DFT results

crystal, symmetry, system, experimental value, theory, remark, result
intermetallic MnFe3Ga (112), "P2_1/m, #11", -, -, DFT (r2SCAN), -, work function Φ 4.49 eV
Zr5Si3C, P63/mcm, (10-11) surface, -, DFT (r2SCAN), -, surface energy 2.03 J/m2
CsTa4Ni20Cu4Te4, "P4/mmm, #123", -, -, r2SCAN+rVV10, -, V/N 15.7 A^3/atom
Lu2Y2C3, Cmmm, -, -, r2SCAN+rVV10, the magnetic order is undecided, magnetization M 0.12 μ_B/atom
Ba4W3O12, R-3m, -, -, r2SCAN+rVV10, -, largest atom-resolved magnetic moment 0.49 μB; net magnetization 0.00 T; magnitude of the spin polarisation P at the Fermi energy 0.00 %; E(lowest non-FM order) − E(FM) -19 meV per magnetic atom
silver copper tantalum sulfide (AgCu2TaS4), "P-42m, #111", -, -, DFT (r2SCAN), -, ε_∞ (r2SCAN) 5.31
Cs8Na2In2OS7, "P1, #1", -, -, r2SCAN+rVV10, -, V/N 32.9 A^3/atom
Ni4Pt, I4/m, interstitial H, -, DFT (r2SCAN), -, binding energy E_b of one inserted H atom -0.26 eV; relaxation volume Ω_rel of an interstitial hydrogen atom 2.9 Å3; M_tot(host cell + one H atom) − M_tot(host cell) -0.62 μB; net moment loss −ΔM on addition of one H atom 0.62 μB
monoclinic gallium(III) sulfide, "Cc, #9", -, "volume 21.34 Å³/atom (294 K, diffraction)", DFT (r2SCAN), -, V/N 21.8 A^3/atom
aluminum bismuth antimonide (Al4BiSb3), "Pmn2_1, #31", -, -, r2SCAN+rVV10, -, magnetization M 0.00 μ_B/atom
sodium bismuth iron oxide (NaBi2FeO6), "R3, #146", -, -, r2SCAN+U+rVV10, -, shear elastic modulus 49 GPa; Young modulus 128 GPa
intermetallic Au2HfAl (311), "Fm-3m, #225", -, -, DFT (PBEsol), -, work function Φ 4.23 eV
Sb3AsTe6, "P2_1/m, #11", -, -, r2SCAN+rVV10, -, calculated band gap 0.17 eV
intermetallic Ti2MnCo3 (02-21), "R-3m, #166", -, -, DFT (r2SCAN), -, work function Φ 4.05 eV
NaGdRu3Si3, P4/nmm, -, -, DFT (r2SCAN), -, V/N 17.6 A^3/atom
Pd3Au3Zn2Al4, P-3m1, "(01-14) surface, slab: large", -, "BEEF-vdW, on RPBE's structures", -, H adsorption energy (BEEF-vdW) 0.36 eV; CO adsorption energy (BEEF-vdW) -0.48 eV; BEEF-vdW adsorption energy of H relative to that of CO 0.83 eV